{"formula": "ZnAl2SnN4", "sg": "#8", "xc": "HSE06", "energy measured from that of the Pm ordering with an unlike-pair fraction of 46% [meV/atom]": -25.46}
{"formula": "CsVCl6", "sg": "#216", "xc": "r2SCAN+SOC", "V/N [Å³ per atom]": 33.0}
{"formula": "Nb2MoWSe8", "sg": "Pm", "xc": "LDA", "D(E) averaged from about 0.4 eV below to about 0.4 eV above EF [states/eV per atom]": 0.410}
{"formula": "Mo4SeTe7", "sg": "Pm", "xc": "r2SCAN+rVV10", "V/N [Å³ per atom]": 25.2}
{"formula": "Y2MnZrS6", "sg": "#146", "case": "+1.6% biaxial strain in the (10-10) plane", "xc": "HSE06", "V/N [Å³ per atom]": 23.3}
{"formula": "Mg2CdCl6", "sg": "#12", "xc": "TASK", "reciprocal of the direction-averaged inverse hole effective mass [m_e]": 2.614}
{"formula": "Sr2AuSbO6", "sg": "C2/m", "xc": "MACE-MPA-0 (machine-learned potential)", "lowest ω_opt(Γ) (< 0 if imaginary) [cm^-1]": 81.14}
{"formula": "Ti5Co6Ni", "sg": "#71", "xc": "MACE-MPA-0 (machine-learned potential)", "remark": "without LO-TO splitting", "ω_max(Γ) [cm^-1]": 295}
{"formula": "NiCu6Al", "sg": "#123", "xc": "EAM (force field)", "elastic stiffness coefficient c44 [GPa]": 45.13, "νH": 0.360, "polycrystalline longitudinal sound velocity [km/s]": 4.110, "polycrystalline transverse sound velocity [km/s]": 1.922, "elastic Debye temperature θD [K]": 278.8}
{"formula": "Mg2Ir3Ga", "sg": "#166", "xc": "MS-PBEl", "D(E) averaged from about 0.2 eV below to about 0.2 eV above EF [states/eV per atom]": 0.964}
{"formula": "Mg3BeZn2S6", "sg": "Cm", "xc": "evGW@r2SCAN", "computed lowest direct band-gap energy E_dir [eV]": 5.252}
{"formula": "YRu3AlSn", "sg": "#194", "case": "+1.2% biaxial strain in the (0001) plane", "xc": "MACE-MPA-0 (machine-learned potential)", "V/N [Å³ per atom]": 18.4}
{"formula": "Ge9Si2C", "sg": "P3m1", "xc": "MACE-MPA-0 (machine-learned potential)", "remark": "without LO-TO splitting", "ω_max(Γ) [cm^-1]": 471}
{"formula": "disilver carbonate", "sg": "#11", "case": "+1.5% uniaxial strain along [100], other dimensions held", "xc": "PBEsol", "computed lowest direct band-gap energy E_dir [eV]": 1.179}
{"formula": "La6InGa2", "sg": "#189", "xc": "HSE06", "V/N [Å³ per atom]": 31.8}
{"formula": "Mo2In2C", "sg": "#194", "case": "-1% biaxial strain in the (0001) plane", "xc": "LDA", "D(E) averaged from about 0.2 eV below to about 0.2 eV above EF [states/eV per atom]": 0.474}
{"formula": "tetradymite-type Sb2SeTe2", "case": "+3.6% shear strain between [1-100] and [0001]", "xc": "M05", "computed electronic band gap [eV]": 1.09, "measured": "unstrained Sb2SeTe2 (R-3m): band gap = 0.34 eV (296 K, optical transmission)"}
{"formula": "SnSi4Ge5", "sg": "Imm2", "xc": "PBEsol", "computed electronic band gap [eV]": 0.21}
{"formula": "SnGeSi4N8", "sg": "Pm", "xc": "r2SCAN", "effective mass of electrons [m_e]": 0.44}
{"formula": "Sc2Rh4ZnAl", "sg": "#166", "case": "on the lattice of Sc2Rh4ZnSn", "xc": "rev-vdW-DF2", "computed electronic band gap [eV]": 0.00}
{"formula": "AuRhS2", "sg": "#194", "xc": "N12", "remark": "doubtful", "static dielectric constant κ": 13.5}
{"formula": "BaZn2Bi2", "sg": "P-3m1", "xc": "PBEsol", "mass density [g/cm3]": 7.561, "average nearest-neighbor distance [angstrom]": 2.927, "unit-cell edge length a [angstrom]": 4.672, "unit-cell parameter c [angstrom]": 7.969, "average distance from the Ba site to its 6 nearest neighbors [angstrom]": 3.490}
{"formula": "YScZnIn", "sg": "F-43m", "xc": "r2SCAN", "D(E) averaged from about 0.4 eV below to about 0.4 eV above EF [states/eV per atom]": 0.616}
{"formula": "ZrCrAl6", "sg": "#123", "xc": "LDA", "D(E) averaged from about 0.2 eV below to about 0.2 eV above EF [states/eV per atom]": 0.484, "DOS spin polarization near EF [%]": 32.27, "maximum site-projected spin moment [μ_B]": 1.359, "magnetocrystalline anisotropy energy (MAE, easy axis positive) [meV/atom]": 0.003, "K_MCA (> 0 for an easy axis) [MJ/m³]": 0.026, "orbital magnetic moment of the most magnetic element [μ_B]": -0.013}